vdW-DF-cx run on As3 Ga2 In1 [P3m1], (11-20) surface plane, t_film = 4.2 Å finished: conduction band minimum below the vacuum level = 3.58 eV
rev-vdW-DF2 run on Mo2 Nb1 Re1 S8 [Pmm2] finished: ΔEf = -0.94 eV atom⁻¹
GGA-PBEsol run on C4 Mo3 Ti1 [P-6m2] finished: ρ = 7.731 g/cm³, ⟨dNN⟩ = 2.168 angstrom, length of lattice vector a = 2.911 angstrom, lattice constant c = 11.23 angstrom, average distance from C to its 6 nearest neighbors = 2.190 angstrom
DFT-LDA run on carbon [Fd-3m], Sb at a substitutional site, 1 out of 54 (remark: doubtful: it includes the strain energy of another functional's geometry) finished: ΔE_sub = 16.60 eV
r2SCAN meta-GGA run on defect chalcopyrite cadmium aluminum sulfide [I-4], substitutional In impurity at the Cd site, 1 out of 5 finished: net spin magnetization integrated over the cell = 1 Bohr magnetons, highest spin magnetic moment among all atomic sites = 0.288 Bohr magnetons
r2SCAN meta-GGA run on Cd1 Zn1 [P-6m2], (11-20) surface plane, t_film = 10.2 Å finished: work function φ = 4.00 eV
GGA-PBE run on Ag2 Cd1 [Immm], (100) surface plane, t_film = 9.1 Å finished: density of states within about 0.2 eV of the Fermi energy = 0.351 states/eV per atom
r2SCAN meta-GGA run on CuPt-type Ga2AsSb, (11-20) surface plane, t_film = 10.6 Å finished: E_vac − E_VBM = 4.90 eV
GGA-PBE run on AlIn3As4 [P-43m] finished: G_VRH = 23.67 GPa, VRH Young's modulus = 60.53 GPa, ΔH_mix relative to InAs (F-43m) and AlAs (F-43m) = 11.76 meV/atom, VRH Poisson's ratio = 0.279
r2SCAN+rVV10 run on Ge3 S1 Se3 Sn1 [Pm] finished: computed largest gap near EF = 0.964 eV, computed occupied-unoccupied gap = 0.964 eV
GGA-PBEsol run on Cu1 Ni1 [Pm-3m] finished: average volume per atom = 10.8 Å3/atom
GGA-PBEsol run on NiAs-type aluminium arsenide [P63/mmc], (11-20) surface plane, t_film = 9.4 Å finished: ⟨dNN⟩ = 2.538 angstrom, height difference between the highest and lowest nuclei in the film = 8.125 angstrom, separation of the closest pair of atoms = 2.494 angstrom
GGA-PBE run on nickel [Fm-3m] finished: density of states within about 0.4 eV of the Fermi energy = 1.481 states/eV per atom, spin polarization near the Fermi level = -69.50 %, highest spin magnetic moment among all atomic sites = 0.674 Bohr magnetons; vs experiment: ordered moment = 0.6 μB (for Ni, reduced to saturation at 0 K)
GGA-PBEsol run on Ge1 In2 O7 Si1 [Cm], neutral O vacancy (site 4 of 5), 33-site supercell, all Δμ = 0 relative to the elemental phases finished: E_f = 5.24 eV
optB88-vdW run on BiSbSeTe2 [P-1], neutral Se vacancy, 30-atom cell, from the pure elements (remark: doubtful: it includes the strain energy of another functional's geometry) finished: E_f = 1.87 eV
PBE+D3(BJ) run on 4Hb-tantalum(IV) selenide [P63/mmc], 2D slab, layer count 1 finished: ΔEf = -0.66 eV atom⁻¹
LAK run on stishovite (SiO2) [P42/mnm], (100) surface, 14.7 Å film finished: conduction band minimum below the vacuum level = 3.47 eV; vs experiment: SiO2 (phase not stated): electron affinity = 0.9 eV
GGA-PBE run on As2 Fe2 K1 [I4/mmm], (101) surface plane, t_film = 7.2 Å finished: γ_surf = 0.81 J/m²
r2SCAN meta-GGA run on Al1 As4 Ga2 In1 [P-42m] finished: highest Γ-point phonon frequency of the simulation cell = 352.3 1/cm, ΔH_mix relative to InGa3As4 (P-43m) and InAl3As4 (P-43m) = 2.142 meV/atom
GGA-PBEsol run on Ga1 La1 Sb2 [C2221] finished: average volume per atom = 26.8 Å3/atom
GGA-PBE run on RuNiSi4 [P4/mmm], (101) surface, 12.8 Å film finished: work function φ = 4.96 eV
GGA-PBE run on In3AlN4 [P3m1], (11-20) surface, 3.4 Å film finished: conduction band minimum below the vacuum level = 4.22 eV
GGA-PBE run on Ag1 Mg1 Ti1 Tl1 [F-43m], (110) surface plane, t_film = 12.0 Å finished: work function φ = 4.11 eV
PBE+D3(BJ) run on S3 Se1 W2 [Cm], 2D slab, layer count 2 finished: ⟨dNN⟩ = 2.428 angstrom, out-of-plane distance between the outermost atoms = 9.473 angstrom, avg. interlayer spacing = 6.162 angstrom
GGA-PBE run on spinel trisilicon tetranitride, substitutional In impurity at the Si site (6-fold site), 1 out of 12 (remark: doubtful) finished: net spin magnetization integrated over the cell = 0.444 Bohr magnetons, highest spin magnetic moment among all atomic sites = 0.029 Bohr magnetons
CHGNet 0.3.0 (machine-learned potential) run on face-centered cubic platinum, (001) surface plane, t_film = 7.8 Å finished: γ_surf = 1.28 J/m²; vs experiment: Pt (Fm-3m): mean surface energy = 2.28 J/m² (at the melting point)
rev-vdW-DF2 run on CrTaTe4 [Pmn21], sheet, 2 layers finished: work function φ = 4.90 eV
PBE+D3 run on copper thiogallate [Pmn21] finished: density of states within about 0.2 eV of the Fermi energy = 0.034 states/eV per atom
GGA-PBE run on aurous bromide [Fddd], substitutional Se impurity at the Br site, (110)-oriented, in-plane biaxial strain of +2%, 1 of 16 sites doped finished: net spin magnetization integrated over the cell = 1 Bohr magnetons, highest spin magnetic moment among all atomic sites = 0.336 Bohr magnetons
PBE+D3(BJ) run on Mo1 Se1 Te1 [R3m], 2D slab, layer count 2 finished: computed minimum direct band gap = 0.763 eV
PET-MAD-S 1.6+D3(BJ) (machine-learned potential) run on germanium(IV) selenide [Fdd2] finished: average volume per atom = 26.9 Å3/atom
revPBE+D3(BJ) run on Bi1 Sb1 Te3, neutral Te antisite on the Bi site in a sheet, 20-site supercell, all Δμ = 0 relative to the elemental phases (remark: doubtful: it includes the strain energy of another functional's geometry) finished: E_f = 1.30 eV